Computed values

| formula | symmetry | case | theory | remark | calculated bandgap energy [eV] | experiment |
|---|---|---|---|---|---|---|
| orthorhombic tin monoselenide | #62 | shear strain of +1.2% between the [001] and [100] directions | GW (G0W0@PBE) | doubtful | 0.90 | unstrained SnSe (Pnma): band gap = 0.9 eV (approximate) |
| Zn2HfGeO6 | #146 | pressure: 4 GPa | HSE06@PBE | - | 5.12 | - |
| zinc silicate | #122 | shear strain of +6.75% between the [110] and [001] directions | DFT (PBE) | - | 2.56 | unstrained Zn2SiO4 (willemite, R-3): band gap = 5.4 eV |
| lanthanum copper oxysulfide | #129 | -2% (001) biaxial strain | HSE06 hybrid DFT | - | 2.87 | unstrained LaCuOS (P4/nmm): band gap = 3.1 eV |
| CdZnSe2 | #160 | - | HSE06@PBE | - | 1.58 | CdZnSe2 (alloy, F-43m): band gap = 2.1 eV (experimental value quoted from Adachi's 2009 compilation) |
| CaSnF2I2 | - | two-dimensional crystal | DFT-LDA | - | 2.20 | - |
| AuGaSeTe | #160 | +1% biaxial strain in (0001), no Poisson relaxation | DFT (PBEsol) | - | 0.00 | - |
| InGa2P2As | #156 | pressure: 6 GPa | WC | - | 0.47 | - |